Sc3HfAl8 (space group Cm, no. 8), V(Al)× defect (site 4 of 4), 36-atom cell, from the pure elements
functional: vdW-DF-cx
remark: doubtful: it includes the strain energy of another functional's geometry
defect formation energy: 2.02 eV

Mg2CdHgSe4 (space group P3m1, no. 156)
functional: PBEsol
Debye temperature from elastic constants: 185.6 K

Nb2CoAl3 (space group P63/mmc), (10-10) surface, 4.4 Å film
functional: HSE06
calculated energy gap: 0.00 eV

Y2O3 (space group C2/m)
functional: HSE06
cell volume per atom: 13.5 Å³/atom
experiment: Y2O3 (Ia-3): volume = 14.89 Å³/atom (diffraction)

Mn3Fe2Si3 (space group P63/mcm, no. 193), Bi(Si) defect, 8.33% Bi
functional: PBEsol
density of states within about 0.4 eV of the Fermi energy: 0.955 states/eV per atom
DOS spin polarization near E_F: -11.42 %
total magnetic moment per cell: 36.46 Bohr magnetons
largest atomic spin magnetic moment: 2.819 Bohr magnetons

BaAu3Si(11-20) surface (space group R3m, no. 160), 6.8 Å film
functional: PBEsol
remark: doubtful: the cells may differ in a second way, such as a distortion that only some of them made, so their differences needn't come from the stated change
specific surface energy: 0.93 J/m²

Y3RhGa3Sn2, (10-10)-oriented film, about 12 Å thick (on the ordered crystal's own axes), with Ge for the outermost Sn
functional: PBEsol
mean NN distance: 2.703 angstrom
thickness between the outermost atoms: 10.56 angstrom
shortest interatomic distance between a substituted site and the remainder of the film: 2.637 angstrom

BaCuGa3 (space group I4mm, no. 107), V(Cu)× defect, 25-atom cell, from the pure elements
functional: HSE06
remark: doubtful: it includes the strain energy of another functional's geometry
defect formation energy: 0.89 eV

LuPdSn (space group P31m, no. 157)
functional: HSE06
density of states within about 0.4 eV of the Fermi energy: 0.328 states/eV per atom

Zr2Pd9Al (space group P4/mmm, no. 123), Ta(Zr) defect, 1 in 4
functional: r2SCAN
energy of substitution: 1.38 eV

Ca2Zn2AsPH2 (space group Cm)
functional: PET-OMat-S (machine-learned potential)
B_0: 56 GPa

CaPtP (space group Pmc21)
functional: r2SCAN
heat of formation: -1.29 eV atom⁻¹